[HSE06@PBE] Zn2Hg2S3Se (Pmm2): calculated Eg (direct) = 1.183 eV
[DFT-LDA] antifluorite potassium selenide (Fm-3m), -1.5% biaxial strain in the (001) plane: calculated Eg (direct) = 2.147 eV
[rVV10] Sn2S3Se (P3m1): calculated Eg (direct) = 0.858 eV
[DFT-LDA] CeO2 (P42/mnm): calculated Eg (direct) = 1.979 eV; vs lab value: CeO2 (fluorite, Fm-3m): smallest direct gap = 3.37 eV (powder, diffuse reflectance)
[DFT-LDA] SnMgO2 (P4/nmm): calculated Eg (direct) = 1.746 eV
[GW (G₀W₀@PBE)] Al3PAs2 (I-4m2), +3.6% uniaxial strain along [001], other dimensions held: calculated Eg (direct) = 2.620 eV
[HSE] cubic barium titanate (Pm-3m): calculated Eg (direct) = 3.283 eV; vs lab value: band gap = 3.41 eV (thermal gap from high-temperature equilibrium conductivity (above 600 C), conductivity minimum vs PO2)
[HSE06@PBE] alpha-tungsten trioxide (P4/nmm), -3% biaxial strain in the (110) plane: calculated Eg (direct) = 2.230 eV; vs lab value: unstrained WO3 (P21/c): smallest direct gap = 3.5 eV (direct optical gap, photoelectrochemical)
[HSE06@PBE] Al4GaInN6 (P3m1), +1.6% biaxial strain in the (11-20) plane: calculated Eg (direct) = 2.376 eV
[GGA-PBEsol] Cd3Mg2Te5 (R3m), -1% uniaxial strain along [0001]: calculated Eg (direct) = 1.133 eV; vs lab value: Cd0.6Mg0.4Te (alloy, F-43m): band gap = 2.35 eV (film, 5 K)
[GGA-PBE] ZnCdTe2 (R3m): calculated Eg (direct) = 0.617 eV
[HSE06@PBE] wurtzite gallium arsenide, +1.5% uniaxial strain along [0001]: calculated Eg (direct) = 0.949 eV; vs lab value: unstrained GaAs (cubic, F-43m): band gap = 1.4 eV (298 K)
[B3LYP] hexagonal La2O3 (P-3m1): calculated Eg (direct) = 5.888 eV; vs lab value: La2O3 (C-form, Ia-3): optical gap = 5.6 eV (film, onset of strong absorption, UV absorption edge)
[GGA-PBE] Zn2Cl3Br (P-6m2): calculated Eg (direct) = 0.792 eV
[DFT-LDA] SiGe (Cm), +1.2% uniaxial strain along [010]: calculated Eg (direct) = 0.659 eV
[HSE06@PBE] GaAlAs2 (R3m), on the lattice of GaAlP2: calculated Eg (direct) = 2.201 eV
[GW (G₀W₀@PBE)] wurtzite MgTe (P63mc), +2% biaxial strain in the (0001) plane: calculated Eg (direct) = 3.311 eV; vs lab value: unstrained MgTe (β, wurtzite, P63mc): band gap = 3.49 eV (direct)
[MS2] RbFeTe2 (C2/c): calculated Eg (direct) = 0.790 eV
[HSE06@PBE] silicon diselenide (Ibam): calculated Eg (direct) = 2.705 eV
[HSE06@PBE] Mo4SSe3Te4 (Pm), -2.4% uniaxial strain along [010], other dimensions held: calculated Eg (direct) = 1.319 eV
[HSE06@PBE] Ga4Al4NP7 (Cm), +3.6% shear strain between [001] and [010]: calculated Eg (direct) = 0.954 eV
[WC] CdZn3S2SeTe (Cm), +0.5% biaxial strain in the (001) plane: calculated Eg (direct) = 0.341 eV
[HSE] tetragonal lead titanate: calculated Eg (direct) = 3.734 eV
[HSEsol] LaCuSTe (P21/c), -1.5% biaxial strain in the (010) plane: calculated Eg (direct) = 0.991 eV
[revPBE] InAlB2N4 (P3m1): calculated Eg (direct) = 0.957 eV
[r²SCAN+D3(BJ)] MoWS2Se2 (P-3m1), +1% uniaxial strain along [1-100]: calculated Eg (direct) = 1.346 eV; vs lab value: MoWS2Se2 (alloy, P63/mmc): optical gap = 1.74 eV (nanostructure, UV-Vis absorbance)
[GGA-PBEsol] HgZn5S6 (P3m1), on the lattice of Cd5HgS6: calculated Eg (direct) = 0.538 eV
[GGA-PBE] GeSi2 (P-3m1): calculated Eg (direct) = 1.099 eV
[GW (G₀W₀@PBE)] zinc-blende BP (F-43m): calculated Eg (direct) = 4.286 eV; vs lab value: BP (F-43m): smallest direct gap = 4.25 eV (film, photo- and electroreflectance)
[GGA-PBE] zuktamrurite (iron diphosphide), +4.5% biaxial strain in the (001) plane: calculated Eg (direct) = 0.591 eV
[DFT-LDA] AlGaIn2O6 (R3): calculated Eg (direct) = 2.193 eV
[PBE+D3(BJ)] boron nitride, two-dimensional (2D) nanosheet: calculated Eg (direct) = 4.690 eV